PBEsol+U, on the structure from r2SCAN predicts that SrFeTeO<sub>6</sub> in C2 has an ε<sub>∞</sub> of 5.17.
HSE06 gives tricalcium uranate (Ca<sub>3</sub>UO<sub>6</sub>) in R-3 an ε<sub>∞</sub> of 3.35, a min. optical phonon freq. (Γ point) of 99 1/cm and a highest phonon frequency at Γ with the non-analytical term correction of 754 1/cm.
Measurements on CaO (Fm-3m) find an electronic permittivity of 3.27. r2SCAN gives rocksalt quicklime an ε<sub>∞</sub> of 3.52, a min. optical phonon freq. (Γ point) of 284 1/cm and a highest phonon frequency at Γ with the non-analytical term correction of 566 1/cm.
r2SCANh predicts that CaAlSiO<sub>4</sub>F in C2/c has an ε<sub>∞</sub> of 2.72, a min. optical phonon freq. (Γ point) of 94 1/cm and a highest phonon frequency at Γ with the non-analytical term correction of 1047 1/cm.
HSE06, on the structure from r2SCAN+rVV10 gives Gd<sub>3</sub>FeO<sub>6</sub> in Cmc2<sub>1</sub> an ε<sub>∞</sub> of 4.08.
r2SCAN predicts that orthorhombic calcium zirconate in Pnma has an ε<sub>∞</sub> of 4.26, a min. optical phonon freq. (Γ point) of 91 1/cm, a highest phonon frequency at Γ with the non-analytical term correction of 770 1/cm and a mean polar phonon frequency of 138 1/cm.
HSE06 predicts that α-SrSiO3 in C2/c has an ε<sub>∞</sub> of 2.55, a min. optical phonon freq. (Γ point) of 86 1/cm and a highest phonon frequency at Γ with the non-analytical term correction of 1156 1/cm.
HSE06 predicts that SrGa<sub>2</sub>As<sub>2</sub>O<sub>7</sub> in R32 has an ε<sub>∞</sub> of 2.94, a min. optical phonon freq. (Γ point) of 48 1/cm and a highest phonon frequency at Γ with the non-analytical term correction of 987 1/cm.
When Sn0.25Pb0.75Te (alloy, Fm-3m) is measured, the electronic permittivity is 38 (film, 300 K, infrared reflectivity). r2SCAN predicts that Pb<sub>3</sub>SnTe<sub>4</sub> in P4/mmm has an ε<sub>∞</sub> of 28.24.
HSE06, on the structure from r2SCAN+U predicts that HfVO<sub>4</sub> in P2/c has an ε<sub>∞</sub> of 5.36.
r2SCAN predicts that Sm<sub>3</sub>GaS<sub>6</sub> in Cmc2<sub>1</sub> has an ε<sub>∞</sub> of 6.00, a min. optical phonon freq. (Γ point) of 68 1/cm, a highest phonon frequency at Γ with the non-analytical term correction of 374 1/cm and a mean polar phonon frequency of 176 1/cm.
HSE06, on the structure from r2SCAN+U predicts that orthorhombic yttrium chromite has an ε<sub>∞</sub> of 4.60.
r2SCAN predicts that NaGe<sub>2</sub>N<sub>3</sub> in Cmc2<sub>1</sub> has an ε<sub>∞</sub> of 4.67, a min. optical phonon freq. (Γ point) of 156 1/cm, a highest phonon frequency at Γ with the non-analytical term correction of 996 1/cm and a mean polar phonon frequency of 391 1/cm.
r2SCANh predicts that MgZnS<sub>2</sub> in P-4m2 has an ε<sub>∞</sub> of 4.39, a min. optical phonon freq. (Γ point) of 110 1/cm and a highest phonon frequency at Γ with the non-analytical term correction of 426 1/cm.
r2SCANh predicts that Y<sub>3</sub>AlO<sub>6</sub> in Cmc2<sub>1</sub> has an ε<sub>∞</sub> of 3.55, a min. optical phonon freq. (Γ point) of 102 1/cm and a highest phonon frequency at Γ with the non-analytical term correction of 810 1/cm.
r2SCANh predicts that DyAgSe2 in P212121 has an ε<sub>∞</sub> of 7.23, a min. optical phonon freq. (Γ point) of 27 1/cm and a highest phonon frequency at Γ with the non-analytical term correction of 211 1/cm.
r2SCAN gives Lu<sub>6</sub>TeO<sub>12</sub> in R-3 an ε<sub>∞</sub> of 3.96, a min. optical phonon freq. (Γ point) of 85 1/cm and a highest phonon frequency at Γ with the non-analytical term correction of 713 1/cm.
r2SCAN gives sodium hexahydroxogermanate (Na<sub>2</sub>Ge(OH)<sub>6</sub>) in R-3 an ε<sub>∞</sub> of 2.56.
HSEsol gives Ca2PdH4 in Pnma an ε<sub>∞</sub> of 5.98, a min. optical phonon freq. (Γ point) of 73 1/cm and a highest phonon frequency at Γ with the non-analytical term correction of 1633 1/cm.
Experiment gives BeTe (F-43m) an electronic permittivity of 7 (zinc blende, 298 K, infrared reflection). HSE06 predicts that B3 beryllium telluride has an ε<sub>∞</sub> of 6.81, a min. optical phonon freq. (Γ point) of 471 1/cm and a highest phonon frequency at Γ with the non-analytical term correction of 509 1/cm.
In the lab, GeO2 (P42/mnm) shows an electronic permittivity of 4.4 (along c). r2SCAN gives rutile GeO2 in P42/mnm an ε<sub>∞</sub> of 4.03, a min. optical phonon freq. (Γ point) of 170 1/cm, a highest phonon frequency at Γ with the non-analytical term correction of 849 1/cm and a mean polar phonon frequency of 352 1/cm.
r2SCAN+U gives chromatite (calcium chromate) an ε<sub>∞</sub> of 3.41, a min. optical phonon freq. (Γ point) of 59 1/cm, a highest phonon frequency at Γ with the non-analytical term correction of 1025 1/cm, a frequency of the softest polar mode of 181 1/cm and a birefringence in the static limit of 0.502.
PBE0 gives SZO (SrZrO<sub>3</sub>) in Pnma an ε<sub>∞</sub> of 4.00, a min. optical phonon freq. (Γ point) of 94 1/cm, a highest phonon frequency at Γ with the non-analytical term correction of 800 1/cm and a mean polar phonon frequency of 161 1/cm.
HSE06, on the structure from r2SCAN+U gives KNa<sub>2</sub>BaFeTi<sub>3</sub>Si<sub>4</sub>O<sub>18</sub> in P1 an ε<sub>∞</sub> of 3.22.